Calculated properties

Crystal, Space group, Method, Volume per atom [Å3/atom], experiment
Y2Ni2Sn, "P2/m, #10", DFT (PBEsol), 19.6, -
In2Ga3P5, I-4m2, r2SCAN meta-GGA, 22.4, -
Sb2STe2, Pm, HSE06+D3, 30.7, -
AgSnSiP3, P1, HSE06 hybrid DFT, 21.9, -
MnPt4Ni5, "P4/m, #83", DFT (PBEsol), 12.6, -
Mg2Pt3Al, "Cmmm, #65", r2SCAN meta-GGA, 15.1, -
Mo3WPt4, Fmm2, DFT (PBEsol), 14.9, -
zinc-blende BP, "F-43m, #216", DFT-LDA, 11.3, volume 11.68 Å³/atom (diffraction)
BeCdHgS3, "P3m1, #156", r2SCAN meta-GGA, 21.8, -
L12 Ni3Ge, Pm-3m, MACE-MPA-0 (machine-learned potential), 11.4, -
AgBi2S3F, "P21/m, #11", r2SCAN meta-GGA, 21.8, -
TiCo2Ge, "Fm-3m, #225", r2SCAN meta-GGA, 12.2, -